Calculated properties

We ran r2SCAN+rVV10 on Cs2CuMoS4 (Fddd) and found that its average electron effective mass is 3.10 m_e. When Al₂InZr (P4/mmm) is calculated with r²SCAN, the interband part of Im ε(ω) at a photon energy of 0.5 eV is 41, the interband part of Im ε(ω) at a photon energy of 0.75 eV is 31, the interband part of Im ε(ω) at a photon energy of 1 eV is 22, the interband part of Im ε(ω) at a photon energy of 1.25 eV is 16, the interband part of Im ε(ω) at a photon energy of 1.5 eV is 14 and the interband part of Im ε(ω) at a photon energy of 2 eV is 13. When C₈H₇CuIN₃ (P1̄) is calculated with r2SCAN + SOC, the valence-band spin splitting is 0.00 meV, the valence-band spin-splitting coefficient α is 0.00 eV Å, the magnitude of the conduction-band spin splitting is 0.00 meV and the spin-splitting coefficient α_CB is 0.00 eV Å. When C₁₂H₁₀BiBr₃N₂ (P1̄) is calculated with r2SCAN+rVV10, the ratio of bulk modulus to shear modulus is 2.06, the v_l is 3.24 km/s, the transverse elastic wave velocity v_t is 1.76 km/s, the mean acoustic wave velocity is 1.96 km/s, the Debye temperature is 249 K and the lower limit of lattice thermal conductivity is 0.68 W/m-K. When Mg3Pd4Zn (I4/mmm) is calculated with r²SCAN, the average volume per atom is 15.2 Å^3/atom. When MoFeNi2 (I4/mmm) is calculated with r²SCAN, the interband ε_2 averaged over 800–2500 nm is 47. We ran r2SCAN+rVV10 on Mo₂TaTe₂Se₄ (P3m1) and found that its average volume per atom is 23.2 Å^3/atom. We ran r2SCAN+rVV10 on C₇H₇NO₆Zn (C2/c) and found that its average volume per atom is 9.1 Å^3/atom. Experimentally, it has a volume of 9.58 Å³/atom (296 K, diffraction). When NpCuTlS₃ (Cmcm) is calculated with r²SCAN, the Tl 6s PDOS per atom integrated over occupied states is 1.9, the DOS-weighted average of E − E_VBM over occupied Tl 6s states is -4.39 eV, the Tl 6p PDOS per atom integrated over occupied states is 0.8, the Cu 3d PDOS per atom integrated over occupied states is 9.7, the DOS-weighted average of E − E_VBM over occupied Cu 3d states is -2.00 eV and the Np 6d PDOS per atom integrated over occupied states is 2.4. We ran r²SCAN on IrPa₃Cs₂O₁₂ (C2/m) and found that its average electron effective mass is 4.90 m_e. We ran r²SCAN on La12AgIn3 (P4/mmm) and found that its Bader volume averaged over La sites is 30.0 Å^3, its Bader volume averaged over Ag sites is 35.1 Å^3 and its Bader volume averaged over In sites is 40.8 Å^3. When AuPd₂RhBa₆ (R3) is calculated with r²SCAN, the bulk resistivity times mean free path along the axis where the product is largest is 54.4 ×10⁻¹⁶ Ω m² and the spin polarization P of the electric current is -22 %. When InPuF6 (Fm-3m) is calculated with r2SCAN+U, the theoretical smallest valence-to-conduction band separation at the same k-point is 2.11 eV and the theoretical SOC-corrected band gap is 1.75 eV. When Ga₃Ti₅ (I4/mcm) is calculated with r²SCAN, the smallest gallium–gallium separation d_min is 2.48 Å, the smallest titanium–titanium separation d_min is 2.48 Å and the shortest Ti–Ga bond length is 2.67 Å. When Au₄Sr₃Si₄ (Immm) is calculated with r²SCAN (remark: metallic, and in good metals electrons carry most of the heat), the ratio of bulk modulus to shear modulus is 2.20, the v_l is 4.01 km/s, the transverse elastic wave velocity v_t is 2.13 km/s, the mean acoustic wave velocity is 2.38 km/s, the Debye temperature is 252 K and the lower limit of lattice thermal conductivity is 0.58 W/m-K. We ran r²SCAN on AlRe₃Sc₂ (P6₃/mmc) and found that its ε_1 at 633 nm is 8.8 and its imaginary part of the dielectric function at 633 nm is 30.